Simulation summary

Compound; Symmetry; Functional; Cell volume per atom [A^3/atom]; expt.
GeS2; P21; PET-MAD-S 1.6 (machine-learned potential); 25; GeS2 (I-42d): volume = 22.88 Å³/atom (diffraction)